DFT results

crystal; symmetry; case; functional; remark; result; measured
ordered Ga0.25Al0.75P0.5As0.5; P-4m2; -; TPSS; -; "theoretical largest gap near EF 1.568 eV; theoretical energy of the lowest unoccupied state relative to the highest occupied state 1.568 eV"; -
tavorite-type LiFeSO4F; -; -; HSE; doubtful; theoretical largest gap near EF 4.142 eV; -
Al2TeSe4; I4/m; -; HSE; -; "theoretical largest gap near EF 2.297 eV; theoretical energy of the lowest unoccupied state relative to the highest occupied state 2.297 eV"; -
Ba2V3O9; P21; Mo substituting for V (site 2 of 3), 1 in 6; GGA-PBEsol; -; "theoretical largest gap near EF 2.169 eV; theoretical energy of the lowest unoccupied state relative to the highest occupied state 0.000 eV"; -
AuAlClBr3; -; Se atom occupying a Br lattice site (site 2 of 3) in a sheet, 1 of 18 replaced; GGA-PBEsol; -; "theoretical largest gap near EF 2.354 eV; theoretical energy of the lowest unoccupied state relative to the highest occupied state 0.543 eV"; -
ThCdNAs; R-3m; neutral Cd-on-Th antisite, calculated in a cell of 32 atoms; GGA-PBEsol; doubtful; theoretical largest gap near EF 0.233 eV; -
HfSnO4; P-421m; neutral Sn-on-Hf antisite, calculated in a cell of 24 atoms; SCAN; -; "theoretical largest gap near EF 2.740 eV; theoretical energy of the lowest unoccupied state relative to the highest occupied state 2.740 eV"; -
MgCd2Te3; P3m1; neutral Li interstitial, calculated in a cell of 36 atoms; HSE; -; "theoretical largest gap near EF 1.685 eV; theoretical energy of the lowest unoccupied state relative to the highest occupied state 0.000 eV"; -
Al7P4Sb3; R3; -; LAK; -; "theoretical largest gap near EF 1.895 eV; theoretical energy of the lowest unoccupied state relative to the highest occupied state 1.895 eV"; -
Cd2Zn4S3Se3; Pm; -; HSE; -; "theoretical largest gap near EF 2.175 eV; theoretical energy of the lowest unoccupied state relative to the highest occupied state 2.175 eV"; -
Fr2TlTaO4; Imm2; neutral Tl-on-Ta antisite, calculated in a cell of 32 atoms; HSE; -; "theoretical largest gap near EF 1.640 eV; theoretical energy of the lowest unoccupied state relative to the highest occupied state 1.034 eV; M_tot per cell 2 μ_B; highest spin moment of any atom 0.532 μ_B"; -
ordered CdS0.6Se0.4; C2; -; DD-r2SCANH; -; "theoretical largest gap near EF 2.238 eV; theoretical energy of the lowest unoccupied state relative to the highest occupied state 2.238 eV"; -
ordered YSc1.5In0.5N3; P2/m; -; HSE; -; "theoretical largest gap near EF 1.578 eV; theoretical energy of the lowest unoccupied state relative to the highest occupied state 1.578 eV"; -
Mg3Cd3STe5; P3m1; -; HSE; -; "theoretical largest gap near EF 1.443 eV; theoretical energy of the lowest unoccupied state relative to the highest occupied state 1.443 eV"; -
cubic magnesium dioxide; -; In atom occupying a Mg lattice site, x_In = 6.25%; ωB97X; -; "theoretical largest gap near EF 9.043 eV; theoretical energy of the lowest unoccupied state relative to the highest occupied state 9.043 eV; M_tot per cell 1 μ_B; highest spin moment of any atom 0.432 μ_B"; MgO2 (Pa-3): optical gap = 4.41 eV (nanostructure, UV-Vis absorption)
Mg3VO4; Cmmm; -; HSE; -; "theoretical largest gap near EF 3.201 eV; theoretical energy of the lowest unoccupied state relative to the highest occupied state 3.201 eV; highest spin moment of any atom 2.357 μ_B"; -
hexagonal YGaO3; P63cm; Hg atom occupying a Ga lattice site, 1 of 6 replaced; PBE0; -; "theoretical largest gap near EF 2.824 eV; theoretical energy of the lowest unoccupied state relative to the highest occupied state 1.986 eV; M_tot per cell 1 μ_B; highest spin moment of any atom 0.200 μ_B"; -
pyrite-type stannic oxide; -; P atom occupying a Sn lattice site, 1 of 8 replaced; HSE; -; "theoretical largest gap near EF 1.868 eV; theoretical energy of the lowest unoccupied state relative to the highest occupied state 0.000 eV"; SnO2 (P42/mnm): band gap = 3.5 eV (n-type electrode)
SnPt2Se6; -; In atom occupying a Sn lattice site in a sheet, 1 of 4 replaced; r²SCAN; doubtful: the moment doesn't fit the electron count, so bands are partly filled on this k-mesh; "theoretical largest gap near EF 1.732 eV; theoretical energy of the lowest unoccupied state relative to the highest occupied state 0.000 eV"; -
MgPSe3; -; S substituting for Se in a sheet, 1 in 24; HSE; -; "theoretical largest gap near EF 3.081 eV; theoretical energy of the lowest unoccupied state relative to the highest occupied state 3.081 eV"; -
Sr2SeBr2; -; Te atom occupying a Br lattice site in a sheet, 1 of 14 replaced; HSE03; doubtful: the step to a band edge, which was taken from another method's bands, may not hold here; theoretical largest gap near EF 2.433 eV; -
ZrSe2Br2; C2/m; Hf substituting for Zr, 1 in 10; HSE06+D3; -; "theoretical largest gap near EF 2.048 eV; theoretical energy of the lowest unoccupied state relative to the highest occupied state 2.048 eV"; -
CaLu2O4; Fd-3m; neutral Ca-on-Lu antisite, 28-atom cell; HSE; -; "theoretical largest gap near EF 5.065 eV; theoretical energy of the lowest unoccupied state relative to the highest occupied state 0.000 eV; M_tot per cell 1 μ_B; highest spin moment of any atom 0.146 μ_B"; -
pyrite-type SiN2; -; Cl atom occupying a N lattice site, 1 of 16 replaced; vdW-DF3-opt2; -; "theoretical largest gap near EF 2.479 eV; theoretical energy of the lowest unoccupied state relative to the highest occupied state 2.479 eV"; -